Simulation summary

| crystal | symmetry | theory | bulk modulus K [GPa] | observed |
|---|---|---|---|---|
| Mg6Sc2O9 | P-31m, No. 162 | DFT-r2SCAN | 152 | - |
| ordered In0.5Ga0.25Al0.25P | P2221, No. 17 | r2SCAN+rVV10 | 80 | - |
| NiIn | Cmcm, No. 63 | DFT-r2SCAN | 111 | - |
| ThTe (thorium monotelluride) | Pm-3m, No. 221 | r2SCAN+rVV10 | 91 | bulk modulus = 102 GPa (high-pressure X-ray diffraction) |